DFT results

## Zn3In2S6 (zinc indium sulfide) in No. 156
RPBE results
theoretical bandgap: 0.00 eV
lab value: band gap 2.74 eV (powder, diffuse reflectance)

## GeLi2O5Ti in No. 129
B3LYP results
formation enthalpy: -2.56 eV atom⁻¹